DFT results

crystal; symmetry; case; method; remark; result; lab value
AlInO3; No. 167; -; MACE-MPA-0+D3(BJ) (machine-learned potential); without LO-TO splitting; top zone-centre optical mode 695 cm^-1; -
Al2NP; No. 115; -; GGA-PBE; -; cell volume per atom 15 Å^3/atom; -
GdInMnO4; No. 107; -; PET-OMat-S (machine-learned potential); without LO-TO splitting; top zone-centre optical mode 555 cm^-1; -
Hg3S5SeZn3; No. 156; -; PET-OMat-S (machine-learned potential); -; E_f -0.4 eV/atom; -
AuO2Pb; No. 194; -0.8% uniaxial deformation along [0001]; GGA-PBE; -; "unit-cell edge length a 3.774 Å; lattice parameter c 12.34 Å; density ρ 9.518 g/cc; nearest-neighbor distance averaged over all atoms 2.104 Å; shortest O nearest-neighbour distance 1.992 Å; maximum first-shell bond length around oxygen 1.992 Å"; -
Ni3Sm2Sn; No. 194; -; GGA-PBE; -; cell volume per atom 18 Å^3/atom; -
HfTiO4; Cm; +3% biaxial strain in the (010) plane; GGA-PBE; -; theoretical bandgap energy 3.0 eV; HfTiO4 (orthorhombic, Pbcn): optical gap 3.42 eV (film, annealed, indirect allowed transition, XPS Hf:Ti 0.38:0.62, optical absorption)
HfN8Si5; No. 216; -; PET-OMAD-S (machine-learned potential); -; min. optical phonon freq. at Γ (imag. as negative) 189.1 cm^-1; -
Mo4SSe7; No. 156; -; PET-MAD-S 1.6+D3(BJ) (machine-learned potential); -; cell volume per atom 20 Å^3/atom; -
C2VZr; No. 166; -; r²SCAN; -; "D(E) averaged from about 0.2 eV below to about 0.2 eV above EF 0.437 states/eV per atom; mean Fermi speed 4.145 10⁵ m/s"; -
CuNiV; No. 44; -1.5% uniaxial deformation along [001]; GGA-PBEsol; doubtful: the k-mesh, or the interpolation on it, may be too coarse; Fermi-level density of states 0.689 states/eV per atom; -
BaIrO4Sr; No. 107; -; SevenNet-l3i5 (machine-learned potential); -; "isotropic shear modulus μ (Hill approximation) 49.86 GPa; E_Hill 130.3 GPa; elastic constant C11 209.6 GPa; elastic constant C12 65.04 GPa; elastic constant C13 67.49 GPa; elastic constant C33 195.7 GPa"; -
FeSe; No. 129; -; SCAN; doubtful; "D(E) averaged from about 0.2 eV below to about 0.2 eV above EF 0.721 states/eV per atom; mean Fermi speed 2.536 10⁵ m/s"; -
Au3Cu3Sn2; No. 38; shear strain of +2.25% between the [001] and [100] directions; r²SCAN; -; D(E) averaged from about 0.2 eV below to about 0.2 eV above EF 0.244 states/eV per atom; -
As5P3Zr4; No. 6; -; LDA; -; cell volume per atom 18 Å^3/atom; -
O6Si2Sn; No. 21; +1.6% (001) biaxial strain, out-of-plane dimension fixed; LDA; -; theoretical smallest valence-to-conduction band gap at the same k-point 3.037 eV; -
Ga4AsSb2P; Pm; on the lattice of In4AsSb2P; r²SCAN; -; "nearest-neighbor distance averaged over all atoms 2.628 Å; Ga-site bond length averaged over the 4 nearest neighbours 2.725 Å"; -
willemite-II N4Si3; -; -; RPBE+D3; -; theoretical bandgap energy 4.2 eV; N4Si3 (amorphous): band gap 5.0 eV (298 K)
rutile MoO2; No. 136; optimized at 5 GPa from an initial P-421m cell; LDA; -; theoretical bandgap energy 0.0 eV; -
N8Sn3Zr3; No. 166; -; GGA-PBEsol; without LO-TO splitting; top zone-centre optical mode 773 cm^-1; -
cubic spinel Ga2O4Zn; -; -; HSE; -; theoretical bandgap energy 4.3 eV; -
Ba2ZrTiO6; P4mm; started as P4mm; HSEsol; -; theoretical bandgap energy 3.8 eV; Ba2ZrTiO6 (alloy, Pm-3m): band gap 3.3 eV (diffuse reflectance)
Ge3Sn; No. 187; biaxially strained by +1% in the (0001) plane; GFN1-xTB (tight binding); -; cell volume per atom 27 Å^3/atom; -
AlGaN2; No. 123; -; PBE+D3(BJ); -; theoretical bandgap energy 1.2 eV; -